Calculated properties

| Formula | Space group | Case | Theory | Remark | Result | measured |
|---|---|---|---|---|---|---|
| InAlS₂ | Cm | - | DFT-LDA | - | computed E_g (direct) 1.408 eV | - |
| Ba₂CuSi₂O₇ | P-42₁m | at a pressure of 4 GPa | HSE | - | computed VBM–CBM gap 3.63 eV | - |
| BaNiPdP₄ | I-4m2 | - | HSEsol | - | computed VBM–CBM gap 0.00 eV | - |
| HfWN | P4/nmm | - | r²SCAN | - | average volume per atom 13.2 Å^3/atom | - |
| CuSnSb | P3m1 | - | r2SCAN-L | - | average volume per atom 24.2 Å^3/atom | - |
| Mo₂Re₂S₃Te₅ | P3m1 | - | HSE | - | density of states within about 0.4 eV of the Fermi energy 0.223 states/eV per atom; spin polarisation of the electronic states near the Fermi level 47.50 %; highest spin magnetic moment among all atomic sites 0.847 Bohr magnetons | - |
| Pt₈Pb | I4/mmm | - | SG4 | - | average volume per atom 15.7 Å^3/atom | - |
| Cd₂ZnSe₃ | P3m1 | - | HSE | - | computed E_g (direct) 1.657 eV | Cd2ZnSe3 (alloy, P63mc): band gap 1.99 eV (295 K, photoluminescence) |
| CaInI₃ | R3m | - | AM05 | - | formation energy from the elements -1.15 eV per atom | - |
| V₂Sn | I4/mmm | - | DFT-LDA | - | density of states within about 0.2 eV of the Fermi energy 0.714 states/eV per atom; avg. Fermi velocity v_F 3.098 10⁵ m/s | - |
| Hf₃Si₃N₈ | R3 | under biaxial strain of +3% in the (0001) plane | MS2 | doubtful | conduction-band effective mass 0.85 m_0 | - |
| YFeNi₄ | F-43m | - | PET-OMat-S (machine-learned potential) | - | modulus of rigidity (Hill average) 44.76 GPa; isotropic Young's modulus in the Voigt–Reuss–Hill (VRH) scheme 121.0 GPa; C11 196.8 GPa; C12 105.2 GPa; C44 44.06 GPa; isotropic Poisson ratio (VRH) 0.351 | - |
| CaHF (calcium fluoride hydride) | Pmmn | - | GW (G₀W₀@PBE) | - | computed E_g (direct) 5.161 eV; median ħω of optical transitions 12.18 eV | - |
| magnesium metasilicate post-perovskite | Cmcm | under biaxial strain of -2% in the (001) plane | GGA-PBEsol | - | median ħω of optical transitions 13.29 eV; strain energy per atom 11.46 meV per atom; mean in-plane stress (negative in compression) -11.17 GPa | - |
| HgZnSeTe | Pmm2 | - | r²SCAN | - | compression modulus 50 GPa | - |
| Cu₇Au | P-6m2 | - | SevenNet-l3i5 (machine-learned potential) | without LO-TO splitting | highest Γ-point phonon frequency 233 cm⁻¹ | - |
| Co₄PdNi | Cm | - | GGA-PBEsol | - | density of states within about 0.2 eV of the Fermi energy 1.051 states/eV per atom; spin polarisation of the electronic states near the Fermi level -71.79 %; highest spin magnetic moment among all atomic sites 1.777 Bohr magnetons | - |
| LaYScAlO₆ | R3 | -1.5% [11-20] uniaxial strain, lateral dimensions fixed | HSE | - | computed E_g (direct) 6.174 eV | - |
| Ag₃Cu₂NiSn₂ | R3m | - | DFT-LDA | - | computed VBM–CBM gap 0.00 eV | - |
| C18H14O2Se2 | P-1 | -0.75% biaxial strain in the (010) plane | rVV10 | - | average volume per atom 10.5 Å^3/atom | - |
| CrAl₃ | I4/mmm | +2% strain applied along the [001] axis | r²SCAN | not the ground state; doubtful | average volume per atom 14.9 Å^3/atom | - |
| CoAu₅ | P4/mmm | under biaxial strain of +0.75% in the (001) plane | MACE-MPA-0 (machine-learned potential) | - | strain energy per atom 0.385 meV per atom; mean in-plane stress (negative in compression) 0.469 GPa | - |
| RuPd₃Ge₄ | Pm | under biaxial strain of +2% in the (001) plane | PET-MAD-S 1.6 (machine-learned potential) | - | strain energy per atom 6.710 meV per atom; mean in-plane stress (negative in compression) 3.284 GPa | - |
| Ta₂VFe₃ | P6₃/mmc | - | GGA-PBEsol | - | density of states within about 0.4 eV of the Fermi energy 1.312 states/eV per atom; spin polarisation of the electronic states near the Fermi level -11.62 %; highest spin magnetic moment among all atomic sites 0.901 Bohr magnetons | - |
| HfCo₂P₂ | I4/mmm | - | HSE | - | density of states within about 0.2 eV of the Fermi energy 0.220 states/eV per atom; spin polarisation of the electronic states near the Fermi level -17.54 %; highest spin magnetic moment among all atomic sites 0.835 Bohr magnetons | - |
| MgAu₂SiSe₄ | I-42m | - | CAM-B3LYP | - | average volume per atom 25.1 Å^3/atom | - |
| Ag₃TaSSe₃ | R3m | under biaxial strain of -1% in the (11-20) plane | HSE | - | computed VBM–CBM gap 2.48 eV | - |
| BiGaSeO6 | P312 | - | DFT-LDA | - | average volume per atom 11.8 Å^3/atom | - |
| ZrPtAl | P-62m | -2% strain applied along the [1-100] axis | rev-vdW-DF2 | doubtful: the average over energy may be far from the value at the Fermi level itself, and can even change the other way | density of states within about 0.2 eV of the Fermi energy 0.675 states/eV per atom | - |
| CdIn2SiO6 | R3 | +1.5% uniaxial strain along [0001] | r²SCAN | - | computed E_g (direct) 1.910 eV | - |
| CuAlTe₂ (copper aluminum telluride) | Pmm2 | - | HSE | - | computed VBM–CBM gap 1.65 eV | CuAlTe2 (I-42d): band gap 2.06 eV (approximate) |
| CuZnS₂O₈ | C2/m | under biaxial strain of +1.5% in the (001) plane | HSE | - | highest spin magnetic moment among all atomic sites 0.819 Bohr magnetons; strain energy per atom 2.712 meV per atom; mean in-plane stress (negative in compression) 2.503 GPa | - |